First-principles data

crystal  symmetry  case  method  remark  result  expt.
sodium lithium fluoride (Na4LiF5)  R-3m, #166  mercury at the sodium position (site 1 of 2), on 1 of 12 sublattice sites  PBE  doubtful: the moment doesn't fit the electron count, so bands are partly filled on this k-mesh  net spin moment of the cell 0.875 μB; largest spin moment on one atom 0.357 μB  -
Cd2ZnSeTe2  Imm2, #44  (010) slab, film thickness 6.5 Å  PBE  -  ionization energy 5.1 eV  -
InGaAlP3  Imm2  (010) surface, 6.0 Å film  HSE06@PBE  -  theoretical smallest direct gap 1.507 eV  -
2H-silver aluminate  -  mercury at the aluminum position, doped with 25% mercury and biaxially strained by +1% in the (0001) plane  LDA  doubtful: the moment doesn't fit the electron count, so bands are partly filled on this k-mesh  theoretical gap between filled and empty levels 0.000 eV  -
Hf3CN2  P6322, #182  -  PBEsol  without LO-TO splitting  highest zone-center phonon 721 cm⁻¹  -
strontium zirconium titanium oxide (Sr2ZrTiO6)  P4/mmm, #123  -  PBE  -  volume 13 Å³ per atom  -
Mo  Im-3m  -  PBEsol  -  density of states within about 0.4 eV of the Fermi level 0.661 states/eV per atom  -
magnesium zinc oxide (MgZnO2)  R-3m, #166  (11-20) slab, film thickness 7.4 Å  PBE  -  theoretical smallest direct gap 0.853 eV  MgZnO2 (alloy, P63mc): band gap = 4.5 eV (film)